Compound, Symmetry, Case, experimental value, Theory, Result
Rh4NiZnIn2, P4/mmm, "silver substitutional on zinc, 1 of 4 replaced", -, r2SCAN meta-GGA, unit-cell parameter a 4.382 Å; lattice constant c 6.191 Å; average nearest-neighbor distance at the 8-coordinate dopant site 2.756 Å; relative change in volume per atom 0.928 %
Sr2SiF8, C2/m, -, -, HSE06 hybrid DFT, unit-cell parameter a 9.712 Å; b 7.406 Å; lattice constant c 4.659 Å; mass density 3.737 g cm⁻³; average nearest-neighbor distance 1.942 Å; angle between the a and c axes of the conventional cell 109.6 °
ilmenite-type ZnSiO3, R-3, "Pt substituting for Zn, 7.14% Pt", -, HSE06 hybrid DFT, unit-cell parameter a 4.748 Å; lattice constant c 13.95 Å; average nearest-neighbor distance at the 3-coordinate dopant site 2.143 Å; relative change in volume per atom 1.182 %
tetradymite-type Sb2SeTe2, -, -, "a = 4.178, c = 29.896 Å (rhombohedral tetradymite, 300 K, hexagonal setting, powder XRD)", r2SCAN+rVV10, unit-cell parameter a 4.201 Å; lattice constant c 30.39 Å